formula	symmetry	measured	method	shear modulus [GPa]	Young's modulus [GPa]
LiSm2CuO2Se2	P-4m2	-	r2SCAN	44	111
CaSn2O4	Imma	-	r2SCAN	19	53
tetragonal Fe3PdAl4	P4/mmm	-	r2SCAN	84	211
Lu2ZnSe4	R-3m	-	r2SCAN	29	76
trigonal Mn6In2O9	P-31m	-	r2SCAN	54	143
Ga2ZrSe2S2	R3m	-	r2SCAN	17	42
CaGeO3 perovskite	Pnma	shear modulus = 109.5 GPa (ultrasonic interferometry with synchrotron X-rays)	PBEsol	107	269
orthorhombic In7AsP6	Cmc21	-	r2SCAN+rVV10	33	84
La5Th3Ge6	P1	-	r2SCAN	29	76
cubic Y2Ir2O7	Fd-3m	-	r2SCAN	94	247
triclinic LiLu15Ti7WO40	P1	-	r2SCAN	52	137
tetragonal LaBiS	P4/nmm	-	r2SCAN+rVV10	42	104
HfAl4C4	P-3m1	-	r2SCAN	142	340
trigonal Li2Mg2Hf3B10	P3m1	-	r2SCAN	81	190
monoclinic Sr29La2O32	C2/m	-	r2SCAN	56	140
trigonal ZrCu2As2	P-3m1	-	r2SCAN	44	118